Simulation summary

formula; symmetry; case; theory; result; measured
rock-salt PbSe; Fm3̄m; rock-salt (B1) input geometry; r2SCAN+rVV10; energy difference ΔE with respect to the Cmcm phase -34.21 meV atom⁻¹; -
KLaHf₂O₆; P4/mmm; -; vdW-DF; m_e* 1.05 m0; -
CuPt-ordered GaAlAs₂; -; at 2 gigapascals; GFN1-xTB (tight binding); average volume per atom 22.1 Å³/atom; -
In4AlGa3N7P; Pm; +4.5% biaxial strain in the (001) plane, other dimensions held; PBE; "strain energy E_s 47.97 meV atom⁻¹; mean in-plane stress (negative in compression) 10.73 GPa"; -
K₃MnGe₂O₇; C2/c; -; PBE+U; formation enthalpy -2.08 eV per atom; -
Li2HOI; Pnma; +1.8% shear strain between [100] and [010]; PBE; static dielectric constant κ 5.0; -
rhombohedral BaTiO₃; R3m; -; PBE; average volume per atom 13.5 Å³/atom; volume 12.84 Å³/atom (diffraction)
Y3ScIn2N6; Pmmm; -; HSE06; calculated smallest direct gap 1.383 eV; -
Y₄PS₃; Pm3̄m; -; r2SCAN; calculated VBM–CBM gap 0.00 eV; -
Nb₄VC₂N₃; P6̄m2; -; PBE; formation enthalpy -0.78 eV per atom; -
BaGa5; P6/mmm; -; PBEsol; "ρ 6.125 g/cm³; average distance from each atom to its closest neighbor 2.841 Å; lattice parameter a 4.585 Å; lattice parameter c 7.235 Å; avg. 1NN shell distance (Ga site) 2.857 Å"; -
Nb₂CGe; P6₃/mmc; with the lattice vectors of Nb₂CIn; PBEsol; min. optical phonon freq. at Γ (imag. as negative) 50.04 cm^-1; -